Ca2TiO4 in P4_122, tetragonal by DFT-r2SCAN -> cell volume per atom 13.5 Å3/atom
MgIn2SnO6 in R3, rhombohedral by DFT-r2SCAN -> cell volume per atom 11.9 Å3/atom
MgNi2Sn in Fm-3m by DFT-r2SCAN -> cell volume per atom 14.2 Å3/atom; vs expt.: volume 14.17 Å³/atom (diffraction)
Ba3GaO5 in I4/mcm, tetragonal by DFT-r2SCAN -> cell volume per atom 17.2 Å3/atom
YPdAg2 in Pmmn, orthorhombic by DFT-r2SCAN -> cell volume per atom 19.0 Å3/atom
MgFeGaO4 in P4_122, tetragonal by DFT-r2SCAN -> cell volume per atom 10.3 Å3/atom
Sr4Ni in Cmce by r2SCAN+rVV10 -> cell volume per atom 43.9 Å3/atom
NaLaPdO3 in P-1 by DFT-r2SCAN -> cell volume per atom 14.5 Å3/atom
CaZnO2 in Pnma, orthorhombic by DFT-r2SCAN -> cell volume per atom 11.9 Å3/atom
Ba3Ta2O7 in I4/mmm, tetragonal by DFT-r2SCAN -> cell volume per atom 15.0 Å3/atom
ScAl3C3 in P63/mmc by DFT-r2SCAN -> cell volume per atom 11.6 Å3/atom; vs expt.: volume 11.68 Å³/atom (diffraction)
V12NiGa3 in Pmmm, orthorhombic by DFT-r2SCAN -> cell volume per atom 13.3 Å3/atom
Mg8Se7S in F-43m, cubic by DFT-r2SCAN -> cell volume per atom 25.8 Å3/atom
Mg2Ni3P in R-3m by DFT-r2SCAN -> cell volume per atom 12.6 Å3/atom
Ag2CdSn3Se8 in R-3m, rhombohedral by r2SCAN+rVV10 -> cell volume per atom 25.8 Å3/atom
AlTaN2 in P6_3/mmc, hexagonal by DFT-r2SCAN -> cell volume per atom 9.4 Å3/atom
Hf3Ni7Si4 in C2/m, monoclinic by DFT-r2SCAN -> cell volume per atom 13.0 Å3/atom
Al31Ge16AsTe16 in P2, monoclinic by DFT-r2SCAN -> cell volume per atom 26.9 Å3/atom
Sr7CuTi6Ir2O24 in Cm by DFT-r2SCAN -> cell volume per atom 11.9 Å3/atom
Bi3TeSe6 in P2_1/m, monoclinic by r2SCAN+rVV10 -> cell volume per atom 30.3 Å3/atom
Ni3IrSi2 in Pmc21 by DFT-r2SCAN -> cell volume per atom 11.6 Å3/atom
TiMo2AlC2 in P6_3/mmc, hexagonal by DFT-r2SCAN -> cell volume per atom 12.1 Å3/atom
Mn2Co in Imma, orthorhombic by DFT-r2SCAN -> cell volume per atom 12.6 Å3/atom
Cu2GaBSe4 in I-4 by r2SCAN+rVV10 -> cell volume per atom 19.1 Å3/atom
Y3NbO7 in C222_1, orthorhombic by DFT-HSE06 -> cell volume per atom 13.2 Å3/atom
Ba4Ir2O9 in P321, trigonal by DFT-r2SCAN -> cell volume per atom 16.7 Å3/atom
Ti3Ge2 in P4/mbm by DFT-r2SCAN -> cell volume per atom 16.0 Å3/atom
LiNiCu2 in Cmmm, orthorhombic by DFT-r2SCAN -> cell volume per atom 11.1 Å3/atom
ZrOsAs in F-43m, cubic by DFT-r2SCAN -> cell volume per atom 19.2 Å3/atom
tetradymite (Bi2Te2S) in R-3m, rhombohedral by rev-vdW-DF2 -> cell volume per atom 31.8 Å3/atom; vs expt.: volume 32.29 Å³/atom (diffraction)
FeZn6 in Fm-3m, cubic by DFT-r2SCAN -> cell volume per atom 14.5 Å3/atom
Nd6DySe8 in Fm-3m, cubic by r2SCAN+rVV10 -> cell volume per atom 27.6 Å3/atom